Calculated properties

[HSE] zinc arsenide (Zn₃As₂) (space group Pn3̄m, #224): energy of formation = -0.05 eV per atom [experiment: Zn3As2 (I41/acd): formation enthalpy -136.4 kJ/mol, or -0.2827 eV/atom (emf of a molten-salt cell)]
[r²SCAN] europium fluorobromide (EuBrF) (space group R3̄m, #166): volume = 26.2 Å³ per atom
[GGA-PBE] DyNi₂B₆ (space group Immm, #71), no spin: volume = 9.1 Å³ per atom
[r²SCAN] lead hafnate (PbHfO₃) (space group Pnma, #62): net moment = 0.00 μB per atom
[HSE] ReSiO4 (space group Cmcm): calculated least direct gap = 2.10 eV
[r²SCAN] LuAuAl (space group P6̄m2, #187), no spin: volume = 20.0 Å³ per atom
[r2SCAN+rVV10] Tl₂HfSnSe₄ (space group C2/c, #15): volume = 27.4 Å³ per atom
[r2SCAN with spin-orbit coupling in second variation] SrLaFeO₄ (space group I4mm, #107): orbital moment of the most magnetic atom in r2SCAN = 0.015 μB
[HSE] H₂Si₂CO₃ (space group P2₁, #4): volume = 11.7 Å³ per atom
[r2SCAN+rVV10] Cs₂TlSbCl₆ (space group C2/m, #12): volume = 34.5 Å³ per atom
[r²SCAN] KMn₂H₅ (space group P6̄2m, #189): net moment = 0.00 μB per atom
[r²SCAN] K₄RhO₅ (space group I4, #79): energy of formation = -1.26 eV per atom
[r²SCAN] Na₃MoRh₂As₃ (space group P2₁/m, #11): energy above competing phases = 3 meV/atom, states at Fermi level = 0.30 per eV per atom
[r2SCAN+D4] SiNH₆F₂ (space group P3̄, #147): energy of formation = -0.84 eV per atom
[GGA-PBE] silver bismuth tetraiodide (AgBiI₄) (space group Imma, #74): energy of formation = -0.38 eV per atom
[r²SCAN] LuHf4N5 (space group R-3m): density = 13.44 g/cm³, energy above competing phases = 26 meV/atom, cohesive energy = 7.31 eV/atom, states at Fermi level = 0.26 per eV per atom
[r²SCAN] GdZnGa (space group P6₃/mmc, #194): largest atomic moment = 7.20 μB, magnetisation = 1.41 T, size of the spin polarisation at Fermi level = 0.0 %, lead of parallel spins over the best other order = 11 meV per magnetic atom
[HSE] TaO2F (space group P3121): calculated least direct gap = 4.89 eV [experiment: TaO2F (perovskite-type with empty A site, Pm-3m): band gap 4.1 eV (powder, diffuse reflectance)]
[r²SCAN] ordered CoTe₀.₅Se₁.₅ (space group Pc, #7): shear modulus = 49 GPa, Young's modulus = 124 GPa
[an optimally tuned hybrid (PBE-based)] LiNbN₂ (space group R3̄m, #166): tuned share of exact exchange at short range = 11.8 %, spread of the Wannier function that it's tuned on = 1.96 Å²
[r2SCAN+rVV10] pyrite-type manganese diselenide: spin polarisation of a current along its best direction = 0.0 %, largest altermagnetic splitting = 0.00 eV, mean altermagnetic splitting = 0.000 eV, lead of the best altermagnetic order over the best other = -3.0 meV per magnetic atom
[GGA-PBE] GdPtIn (space group P6̄2m, #189): density = 11.46 g/cm³, energy above competing phases = -79 meV/atom, cohesive energy = 4.83 eV/atom, states at Fermi level = 0.86 per eV per atom
[r²SCAN] CsTaTe3 (space group P63/mmc): density = 6.19 g/cm³, cohesive energy = 3.84 eV/atom, states at Fermi level = 0.35 per eV per atom
[r²SCAN] Cs3Li2Mn3Se6 (space group F222): volume = 28.3 Å³ per atom